GeO4Rb4 in #15 by HSE06 => atomic volume 21 A^3/atom; vs measured: GeO4Rb4 (P21/c): volume 20.65 Å³/atom (diffraction)
Gd6O(CO3)6(OH)4 in #143 by r2SCAN => atomic volume 10 A^3/atom
Cl6Ge2H4NTl in #4 by r²SCAN+rVV10 => atomic volume 21 A^3/atom
SrCa2Cd2As2Se2 in R-3m by r2SCAN => atomic volume 26 A^3/atom
Ti7WC8 (titanium tungsten carbide) in #212 by r2SCAN => atomic volume 10 A^3/atom
Ti3WN4 in I-43m by r2SCAN => atomic volume 10 A^3/atom
TiRuCl7 (titanium ruthenium chloride) in #34 by r2SCAN => atomic volume 26 A^3/atom
PtTiCl6 in Fdd2 by r²SCAN+U => atomic volume 29 A^3/atom
intermetallic Ta26Cu in #229, spin polarization neglected by r2SCAN => atomic volume 18 A^3/atom
K2TeO3 in P-3 by r²SCAN+rVV10 => atomic volume 20 A^3/atom; vs measured: volume 20.11 Å³/atom (diffraction)
Ni12FeO13 in R-3 by r²SCAN+U => atomic volume 9 A^3/atom
intermetallic RuIr3Ga4 in #229 by r2SCAN => atomic volume 14 A^3/atom
intermetallic Sr2Cd2Bi3 in #12 by r²SCAN+rVV10 => atomic volume 33 A^3/atom
ScGe2 (scandium germanide) in #63 by r2SCAN => atomic volume 18 A^3/atom
Co3Ni4ZnGa4 in P-3m1 by r2SCAN => atomic volume 12 A^3/atom
B6Sc3Si in #51 by PBEsol => atomic volume 11 A^3/atom
HgP3Si21Zn3 in #164 by r²SCAN+rVV10 => atomic volume 20 A^3/atom
Ta4S in P4/nmm by r2SCAN => atomic volume 18 A^3/atom
Hf2Ta2GaC3 (hafnium tantalum gallium carbide) in #194 by r2SCAN => atomic volume 13 A^3/atom
Ti2BiSb3 (titanium bismuth antimonide) in #42 by r2SCAN => atomic volume 22 A^3/atom
BaCu2As2 in I4/mmm by r2SCAN => atomic volume 21 A^3/atom
Ce4Tc7Ge6 (cerium technetium germanide) in #229 by PBEsol => atomic volume 17 A^3/atom
YWN3 (yttrium tungsten nitride) in #45 by r2SCAN => atomic volume 13 A^3/atom
HfZrSe (hafnium zirconium selenide) in #129 by r2SCAN => atomic volume 21 A^3/atom